Q: What does r2SCAN meta-GGA give for lead(IV) oxide (Pnnm)?
A: The cell volume per atom is 14.1 Å^3/atom.
Experimentally, PbO2 (P42/mnm) has a volume of 13.88 Å³/atom (diffraction).

Task: estimate the r2SCAN meta-GGA result for Ba2Ag2SnAs (P-6m2).
Answer: cell volume per atom 30.5 Å^3/atom

Q: What does DFT (PBEsol) give for Ta5Mo (C2/m)?
A: The cell volume per atom is 17.2 Å^3/atom.

Task: estimate the DFT-LDA result for CuPN2 (I-42d).
Answer: cell volume per atom 9.3 Å^3/atom

Q: What does DFT-LDA give for AgCuSi (F-43m)?
A: The cell volume per atom is 15.3 Å^3/atom.

Q: What does PET-MAD-S 1.6 (machine-learned potential) give for MoRh2Al3 (P4/mmm)?
A: The cell volume per atom is 13.9 Å^3/atom.

Q: What does MACE-MPA-0 (machine-learned potential) give for RuCu2 (Cmcm)?
A: The cell volume per atom is 12.7 Å^3/atom.

Q: What does DFT (PBEsol) give for MnAu2Ga (Fm-3m) (-1.2% uniaxial strain along [110])?
A: The cell volume per atom is 15.8 Å^3/atom.